- MnSbSe2Br [Pnma]: DFT-HSE06 (remark: not the ground state) atomic volume 26.4 Å^3/atom [measured: volume 25.57 Å³/atom (diffraction)]
- TaNbSn [I4mm], (100) surface, 12.3 Å film: HSEsol (remark: doubtful: it includes the strain energy of another functional's geometry) specific surface energy 2.49 J/m^2
- Mo2MgCaO8 [P422]: DFT-HSE06 conduction-band effective mass 1.76 mₑ
- ZnNi6Ru [P4/mmm], neutral missing Ru atom (v_Ru), 32-atom supercell: optB86b-vdW average DOS within approximately ±0.4 eV of the Fermi level 1.388 states/eV per atom, spin polarization near the Fermi level -10.92 %, net spin magnetic moment per cell 6.3 Bohr magnetons, largest atomic spin magnetic moment 0.416 Bohr magnetons
- sodium [Im-3m], substitutional Bi (Bi_Na), 1 in every 32 substituted: DFT-r2SCAN a-axis length 4.179 angstrom, average nearest-neighbor distance at the 8-coordinate dopant site 3.346 angstrom
- InAuHf [P-6m2], Ge replacing In (Ge_In), 1 in every 12 substituted: TM (remark: doubtful: it includes the strain energy of another functional's geometry) energy of substitution -0.41 eV
- Sn2Ge2S3Se5, sheet: DFT-HSE06 theoretical largest energy gap near the Fermi level 1.119 eV, theoretical E_LUMO − E_HOMO 1.119 eV
- Al7Cu2Y2La [C2/m], neutral interstitial Cu (Cu_i), 36-atom supercell: vdW-DF average DOS within approximately ±0.4 eV of the Fermi level 0.382 states/eV per atom
- K3RbLi4Te4 [I4mm]: DFT-HSE06 density 3.347 g/cm^3, average nearest-neighbor distance ⟨d_NN⟩ 3.090 angstrom, a-axis length 6.870 angstrom, c-axis length 15.58 angstrom, mean bond length at the Rb site for 14-fold coordination 3.849 angstrom, mean bond length at the K site for 14-fold coordination 3.825 angstrom
- ordered RuAs1.5P0.5 [Pm], Re replacing Ru (Re_Ru) (next to 5 As and 1 P), 1 in every 8 substituted: r2SCAN-L net spin magnetic moment per cell 1 Bohr magnetons, largest atomic spin magnetic moment 0.628 Bohr magnetons
- Zn3Ni2Nb [P4/mmm], Pt replacing Ni (Pt_Ni), 1 in every 8 substituted: DFT-HSE06 energy of substitution -0.89 eV
- (100)-oriented PtK2As2 surface [Cmcm], d_slab = 12.6 Å: r2SCAN+D3(BJ)-ATM ionization potential 2.14 eV
- InCuPd2Sc4 [R-3m]: MACE-MPA-0 (machine-learned potential) (remark: without LO-TO splitting) highest optical phonon frequency at Γ 186 cm^-1
- AlAu2, film, in (110) orientation,, film thickness ~8 Å: HSEsol theoretical energy band gap 0.00 eV
- Al4Ti3C6 [R-3m], O substituting for C (next to 3 Al and 3 Ti), 4.17% O: DFT-r2SCAN a-axis length 3.213 angstrom, c-axis length 47.12 angstrom, average nearest-neighbor distance at the 6-coordinate dopant site 2.273 angstrom, relative change in volume per atom 0.030 %
- HgTeSe2, Sb replacing Se (Sb_Se) in a sheet, 1 in every 24 substituted: DFT-r2SCAN theoretical largest energy gap near the Fermi level 1.599 eV, theoretical E_LUMO − E_HOMO 0.166 eV
- (100)-oriented PbCs2Cl2At2 surface [I4/mmm], d_slab = 11.3 Å: DFT-r2SCAN specific surface energy 0.14 J/m^2
- (110)-oriented Ru3Ti5 surface [P4/mmm], d_slab = 6.5 Å: DFT (LDA) average DOS within approximately ±0.2 eV of the Fermi level 0.896 states/eV per atom
- IrCuO3 [C2/m]: DFT-HSE06 theoretical energy band gap 0.00 eV
- (010)-oriented Sn4Ni2Ca3 surface [C2/m], d_slab = 4.6 Å: BEEF-vdW (remark: doubtful: it includes the strain energy of another functional's geometry) specific surface energy 0.77 J/m^2
- Zn2MgS2Te [Imm2], Cu replacing Mg (Cu_Mg), 1 in every 5 substituted: DFT-r2SCAN a-axis length 3.914 angstrom, unit-cell parameter b 4.059 angstrom, c-axis length 17.41 angstrom, average nearest-neighbor distance at the 4-coordinate dopant site 2.455 angstrom, relative change in volume per atom -2.078 %
- (010)-oriented silver indium telluride surface [Pna2_1], d_slab = 13.6 Å: DFT-HSE06 CBM depth below vacuum 3.97 eV
- V2ScBaO8 [P-3m1], neutral missing O atom (Va_O) (1-fold site), 36-atom supercell: EV93 average DOS within approximately ±0.4 eV of the Fermi level 0.482 states/eV per atom, spin polarization near the Fermi level -11.71 %, net spin magnetic moment per cell 0.750 Bohr magnetons, largest atomic spin magnetic moment 0.119 Bohr magnetons
- CaCs2I2Cl2 [I4/mmm]: PET-MAD-S 1.6 (machine-learned potential) compression modulus 13 GPa
- CoPTe [Pca2_1]: GW (G0W0 from PBE) theoretical energy band gap 0.92 eV
- Sn4AuPt [P4/mmm]: PET-MAD-S 1.6 (machine-learned potential) shear modulus (VRH average) 14.22 GPa, VRH-averaged elastic modulus E 40.20 GPa, single-crystal elastic constant C11 98.48 GPa, single-crystal elastic constant C12 75.40 GPa, single-crystal elastic constant C13 59.43 GPa, single-crystal elastic constant C33 112.2 GPa
- chalcopyrite cadmium silicon arsenide [I-42d], Ga replacing Cd (Ga_Cd), 1 in every 10 substituted: DFT-r2SCAN a-axis length 5.902 angstrom, c-axis length 10.98 angstrom, average nearest-neighbor distance at the 4-coordinate dopant site 2.543 angstrom, relative change in volume per atom -0.152 %
- Ba2LaAu [P4mm], Cd substituting for Au, 1 in 8: vdW-DF3-opt1 average DOS within approximately ±0.4 eV of the Fermi level 1.323 states/eV per atom
- Mo4W2TaTi [R-3m]: vdW-DF3-opt1 (remark: doubtful: it includes the strain energy of another functional's geometry) enthalpy of formation -0.15 eV/atom
- ordered Rb1.5Na0.5BeF4 [P-3m1], neutral interstitial Na (Na_i), 28-atom supercell: DFT-r2SCAN maximum displacement of a host atom from its unrelaxed position 1.185 angstrom
- Pt2Zr2Mg [P4/mbm], neutral missing Pt atom (v_Pt), vs. pure elements, 30 atoms/cell: DFT-PBEsol energy of formation 2.83 eV
- (11-20)-oriented CuMgP surface [P6_3mc], d_slab = 5.9 Å: DFT-r2SCAN (remark: doubtful: the cells may differ in a second way, such as a distortion that only some of them made, so their differences needn't come from the stated change) specific surface energy 0.89 J/m^2